{"formula": "SrGaP(001)", "sg": "Pnma", "xc": "r2SCAN", "work function [eV]": 2.24}
{"formula": "K₃ReN₃", "sg": "P2₁/c", "xc": "an optimally tuned hybrid (PBE-based)", "tuned share of exact exchange at short range [%]": 24.9, "spread of the Wannier function that it's tuned on [Å²]": 5.01}
{"formula": "Ba16Mn7ZrO32", "sg": "C2/m", "xc": "r2SCAN+U", "energy of formation [eV/atom]": -2.73}
{"formula": "Ce₃B₂N₄", "sg": "Immm", "xc": "r2SCAN", "density [g/cm³]": 7.05, "energy above competing phases [meV/atom]": -17, "states at Fermi level [per eV per atom]": 0.80, "experimental value": "density = 6.86 g/cm³ (orthorhombic, single crystal, calculated from X-ray cell)"}
{"formula": "stannite Cu₂HgSiTe₄(001)", "xc": "the study of adsorption in BEEF-vdW (on RPBE's structures)", "spread of the adsorption energy of H over BEEF-vdW's ensemble [eV]": 0.11}
{"formula": "CaAl₂Se₂S₂", "sg": "Fddd", "case": "no spin", "xc": "r2SCAN+rVV10", "calculated band gap [eV]": 3.37}
{"formula": "Al₂SnO₄", "sg": "Ama2", "case": "Cᵢ defect", "xc": "the study of a defect (r2SCAN, against HSE06's band edges)", "defect's formation energy in mid-gap, under the growth that favours it [eV]": 5.43, "interstitial's formation energy in mid-gap, from its element [eV]": 5.43}
{"formula": "ZnGa₂O₄ (zinc gallate)", "sg": "Imma", "xc": "HSE06", "net moment [μB/atom]": 0.00}
{"formula": "SrMg2As2", "sg": "P-3m1", "case": "(10-11) surface", "xc": "r2SCAN", "ionization energy [eV]": 3.94}
{"formula": "Sm₂As₄O₉", "sg": "P1̄", "xc": "PBE0", "remark": "4f levels left out", "calculated band gap [eV]": 5.25}
{"formula": "Cu₃ScO₆", "sg": "P3̄m1", "xc": "r2SCAN", "remark": "with most of the surface rearranged", "mean surface energy of the equilibrium shape [J/m²]": 0.994, "share of the equilibrium shape on its main form of face [%]": 34, "flatness of the equilibrium shape": 1.77, "elongation of the equilibrium shape": 1, "sphericity of the equilibrium shape": 0.89, "formation energy of a 5 nm particle [eV per atom]": -1.234}
{"formula": "α-lithium gallium oxide", "sg": "R3̄m", "case": "V_O[0] defect", "xc": "HSE06", "change of the net moment by a vacancy [μB]": 0.00}
{"formula": "Ca₄ZrN₄", "sg": "P1̄", "xc": "QSGW", "least direct gap by QSGW [eV]": 3.25}
{"formula": "Ti₆N(21̄1̄1)", "sg": "P3̄1m", "xc": "the study of adsorption in BEEF-vdW (on RPBE's structures)", "spread of the adsorption energy of H over BEEF-vdW's ensemble [eV]": 0.08}
{"formula": "ZrPd₂P₂(101̄1)", "sg": "P3̄m1", "xc": "r2SCAN", "adsorption energy of whole CH4 in r2SCAN [eV]": -0.11}
{"formula": "Ga₃SiCN₃(011̄1)", "sg": "P3m1", "xc": "r2SCAN", "remark": "may be polar", "surface energy [J/m2]": 2.77}
{"formula": "HoZr₃Ir₂", "sg": "Fd3̄m", "xc": "r2SCAN", "volume [Å³/atom]": 21.3}
{"formula": "ErMnSi", "sg": "Pnma", "xc": "r2SCAN", "remark": "4f moments left out", "largest atomic moment [μB]": 3.56, "magnetisation [T]": 0.00, "size of the spin polarisation at Fermi level [%]": 0.00, "lead of parallel spins over the best other order [meV per magnetic atom]": -129}
{"formula": "LaZrIr", "sg": "P4/nmm", "xc": "r2SCAN", "volume [Å³/atom]": 24.9}
{"formula": "CrAu₄(301)", "sg": "I4/m", "xc": "r2SCAN+rVV10", "surface energy [J/m2]": 1.54}
{"formula": "LaMnSb₂", "sg": "P4/nmm", "xc": "r2SCAN+rVV10", "energy of formation [eV/atom]": -0.86}
{"formula": "Ca2PbO4", "sg": "Pbam", "case": "start: r²SCAN", "xc": "G0W0 from r2SCAN", "least direct gap by G0W0 from r2SCAN [eV]": 3.31, "excess of the least direct gap over the band gap by G0W0 from r2SCAN [eV]": 0.19}
{"formula": "Sc₃CdN(100)", "sg": "Pm3̄m", "xc": "r2SCAN", "surface energy [J/m2]": 1.50}
{"formula": "LiMgSn", "sg": "F4̄3m", "xc": "r2SCAN", "energy of formation [eV/atom]": -0.21}
{"formula": "LaMg₁₂", "sg": "I4/mmm", "xc": "r2SCAN", "density [g/cm³]": 2.29, "energy above competing phases [meV/atom]": -2, "cohesive energy [eV/atom]": 1.95, "states at Fermi level [per eV per atom]": 0.37}
{"formula": "LuYO₃", "sg": "P6₃cm", "xc": "HSE06", "calculated least direct gap [eV]": 4.77, "calculated band gap with spin-orbit coupling [eV]": 4.76}
{"formula": "Rb2AgLuF6", "sg": "I4/m", "xc": "r2SCAN", "volume [Å³/atom]": 18.1}
{"formula": "pyrochlore yttrium dititanate", "xc": "G0W0 from r2SCAN", "calculated excess of the least direct gap over the band gap by G0W0, before the exciton [eV]": 0.04}
{"formula": "ThCr2Si2-type SrCo₂P₂", "xc": "r2SCAN+rVV10", "volume [Å³/atom]": 16.3, "experimental value": "volume = 16.71 Å³/atom (diffraction)"}
{"formula": "Fe2Pd5", "sg": "I4/mmm", "xc": "r2SCAN", "mean energy of a set of vacancies [eV]": 1.24}
{"formula": "Hf₂Ti₂N₃", "sg": "R3̄m", "xc": "r2SCAN", "net moment [μB/atom]": 0.00}
{"formula": "SmFe₂Co₂B", "sg": "Cmm2", "xc": "r2SCAN", "remark": "36% if the elements aren't told apart", "share of the equilibrium shape on its main form of face [%]": 19}